In the lab, bulk CsMgCl3 (P63/mmc) shows a band gap of 8.5 eV. We ran PBE0@PBE on a (10-10) slab of CsMgCl3 (space group P63/mmc) (d_slab = 12.5 Å) and found that its theoretical band gap Eg is 7.2 eV.

Experiment gives MgWO4 (P2/c) a band gap of 4.06 eV (wolframite, direct, optical absorption). When monoclinic MgWO4 is calculated with HSE06@PBE, the theoretical minimum direct energy gap is 5.255 eV.

When BPSO3 (space group P1) is calculated with DFT (PBEsol), the bulk modulus B is 54 GPa.

We ran DFT (PBE) on Ga4AlAsPSb3 (space group P1) (remark: doubtful: the gap is so narrow that the bands may be inverted) and found that its electron band mass is 0.02 m_0.

In the lab, bulk TiSi (Pnma) shows a band gap of 0 eV (metallic, no gap). When a (100) slab of TiSi (space group Cmmm) (d_slab = 3.6 Å) is calculated with DFT (PBEsol), the theoretical band gap Eg is 0.0 eV.

We ran DFT (PBE) on a neutral Pb vacancy in PbGeO4 (space group Pmn21) (24-atom cell) and found that its total magnetization of the cell is 4 μB and its maximum spin magnetic moment on a single atom is 0.726 μB.

We ran DFT (PBEsol) on CaAl2Si2 (space group P-3m1) and found that its DOS near EF (about ±0.4 eV) is 0.150 states/eV per atom.

When a (11-20) slab of Ca2PI (space group R-3m) (d_slab = 12.9 Å) is calculated with AM05, the VBM depth below vacuum is 3.4 eV.

We ran PET-OMat-S (machine-learned potential) on GaAlNP (space group P3m1) and found that its elastic stiffness constant C44 is 41.74 GPa, its Hill-averaged Poisson ratio is 0.275, its empirically predicted hardness HV is 7.859 GPa, its polycrystalline longitudinal elastic wave velocity vl is 6.741 km s⁻¹, its polycrystalline shear wave velocity is 3.754 km s⁻¹ and its Debye characteristic temperature from elastic data is 494.6 K.

When substitutional Hf on the Sc site (HfSc) in C15 ScNi2 (doped with 25% hafnium) is calculated with r2SCAN meta-GGA (remark: doubtful: the average over energy may be far from the value at the Fermi level itself, and can even change the other way), the DOS near EF (about ±0.4 eV) is 0.702 states/eV per atom.

When a (100) slab of MnAs (space group Pnma) (d_slab = 10.8 Å) is calculated with DFT (PBE) (remark: doubtful: it includes the strain energy of another functional's geometry), the specific surface energy is 1.5 J/m^2.

When In9Ga3Se6TeS5 (space group P31m) is calculated with PBE+D3 (remark: doubtful: it includes the strain energy of another functional's geometry), the heat of formation is -0.6 eV/atom.